Formula & Space group & Functional & Average volume per atom [Å³/atom] & experiment \\
\hline
Cu2 Ge1 Se1 Te3 Zn1 & #8 & r2SCAN+rVV10 & 25.4 & - \\
K3 Nb1 S4 & #62 & r2SCAN+rVV10 & 28.6 & - \\
B2 Co1 Fe4 P1 & #140 & r2SCAN & 9.5 & - \\
Bi4 Cs2 Se7 & #11 & r2SCAN+rVV10 & 33.1 & - \\
2H-YCuO2 & P63/mmc & r2SCAN & 15.3 & - \\
MgCuAl & Imma & r2SCAN & 15.5 & - \\
S1 Sn4 Te3 & #31 & HSE06 & 31.6 & - \\
Dy3Sc2Te7 & C2/m & r2SCAN & 30.2 & - \\
Ba1 Ge1 Pd2 & #62 & r2SCAN & 21.7 & - \\
PdSeO3 & P21/m & r2SCAN+rVV10 & 15.0 & volume 15.14 Å³/atom (193 K, diffraction) \\
ytterbium(II) bromide & #61 & r2SCAN & 29.5 & YbBr2 (Pnnm): volume 33.46 Å³/atom (diffraction) \\
K2 O7 Se2 & #15 & r2SCAN & 16.4 & - \\